InAl3P4 (R3m); DFT (PBEsol); calculated smallest direct gap: 1.958 eV
BaScLiSSe2 (Cmcm, orthorhombic); HISS; calculated smallest direct gap: 2.793 eV
gallium trichloride (P-1, triclinic), under 1.5 GPa; TASK; calculated smallest direct gap: 5.449 eV
Cs2PbBr6 (Fm-3m, cubic); HSE06 hybrid DFT; calculated smallest direct gap: 1.576 eV
Al3B2As5 (Imm2, orthorhombic), (100) in-plane biaxial strain of +1.5%; mBJ; calculated smallest direct gap: 1.449 eV
GaAl2N3 (I4/mmm); mTASK; calculated smallest direct gap: 4.898 eV; vs experiment: GaAl2N3 (alloy, P63mc): band gap = 4.87 eV (film, optical transmittance and reflectance)
GaAl3N4 (R3m, rhombohedral), (0001) in-plane biaxial strain of +2%; LAK; calculated smallest direct gap: 3.933 eV; vs experiment: Al0.75Ga0.25N (alloy, wurtzite, P63mc): band gap = 5.25 eV (film, 300 K, deep-UV photoluminescence)
barium hexafluorostannate (Fm-3m, cubic), (001) in-plane biaxial strain of -0.8%; SCAN; calculated smallest direct gap: 6.811 eV
MgHg3Te4 (P-43m); GW (G₀W₀@r²SCAN) (remark: doubtful: differences from other cells or methods may come from unequal k-meshes, smearings or other settings); calculated smallest direct gap: 0.631 eV
GeClI (Pnma, orthorhombic), lattice parameters set to SnClI values; evGW0@PBEsol; calculated smallest direct gap: 3.454 eV
Mg5ZnS2Te4 (P3m1, trigonal), (0001) in-plane biaxial strain of +1.2%; HSE06 hybrid DFT; calculated smallest direct gap: 2.540 eV; energy relative to the unstrained cell: 2.088 meV/atom; mean in-plane stress, positive in tension: 0.947 GPa
MoTe2 (P-6m2); r²SCAN+rVV10; calculated smallest direct gap: 1.157 eV; vs experiment: MoTe2 (P63/mmc): smallest direct gap = 1.06 eV (roughly, as the A exciton's energy, at an unstated temperature, by spectroscopic ellipsometry, on exfoliated multilayer flakes)
InGa2AlAs4 (Pmm2, orthorhombic); CAM-B3LYP; calculated smallest direct gap: 3.706 eV
rhombohedral boron nitride, under 3 GPa; HSE06 hybrid DFT; calculated smallest direct gap: 6.154 eV; vs experiment: BN (hexagonal (h-BN), P63/mmc): smallest direct gap = 6.45 eV (film, doped, 300 K, photocurrent excitation spectroscopy)
Cs2SrMgI2Br4 (I4/mmm, tetragonal), lattice parameters set to Cs2CaMgI2Br4 values; HSE06 hybrid DFT; calculated smallest direct gap: 5.027 eV
Ga5P4As (R3m, rhombohedral), lattice parameters set to Ga5P4Sb values; DFT-LDA; calculated smallest direct gap: 0.923 eV; vs experiment: GaP0.8As0.2 (alloy, F-43m): smallest direct gap = 2.44 eV (polycrystal, 1e+17 carriers per cm³, 300 K, electroreflectance)
InGa2Al2Sb5 (R3m, rhombohedral); optB86b-vdW (remark: doubtful: the gap is so narrow that the bands may be crossed or inverted); calculated smallest direct gap: 0.017 eV
ScAl3N4 (R3m, rhombohedral), (0001) plane strained biaxially by +1.5%, remaining dimensions unchanged; HSEsol; calculated smallest direct gap: 4.359 eV
Ca5STe4 (I-4m2, tetragonal); HSE06 hybrid DFT; calculated smallest direct gap: 3.531 eV
Mg6S5Se (C2/m, monoclinic); BEEF-vdW; calculated smallest direct gap: 2.754 eV
hexagonal cadmium sulfide; DFT-LDA; calculated smallest direct gap: 0.877 eV; vs experiment: band gap = 2.4 eV (295 K)
yavapaiite-type BaGeP2O8 (C2/m, monoclinic); r2SCAN meta-GGA; calculated smallest direct gap: 5.399 eV
AgHg2InTe4 (I-42m, tetragonal); revM11; calculated smallest direct gap: 4.047 eV
Pb3SSeTe (P3m1); HSE06 hybrid DFT; calculated smallest direct gap: 1.503 eV
3R-LaCuO2, uniaxially strained by +2% along [11-20]; HSE06 hybrid DFT; calculated smallest direct gap: 3.925 eV; energy relative to the unstrained cell: 2.772 meV/atom; uniaxial stress, positive in tension: 2.446 GPa
lanthanum yttrium oxide (P-3m1, trigonal), uniaxially strained by -1% along [0001]; DFT-LDA; calculated smallest direct gap: 3.848 eV
Zr2TiS3H3Br3 (Cm, monoclinic); DFT-LDA; calculated smallest direct gap: 1.577 eV
Rb2SnBrI3 (Immm); evGW@r²SCAN; calculated smallest direct gap: 2.102 eV
CuZnScSe3 (Cm, monoclinic); HSE06 hybrid DFT; calculated smallest direct gap: 2.255 eV
cesium aluminum molybdate (P-3m1, trigonal); DFT (PBEsol); calculated smallest direct gap: 3.964 eV
layered LiCoO2 (R-3m), +3.6% uniaxial strain along [1-100]; HSE06 hybrid DFT; calculated smallest direct gap: 4.240 eV
RaMgPH (P3m1, trigonal), (0001) plane strained biaxially by +1%, remaining dimensions unchanged; HSEsol; calculated smallest direct gap: 2.991 eV; energy relative to the unstrained cell: 1.790 meV/atom; mean in-plane stress, positive in tension: 1.383 GPa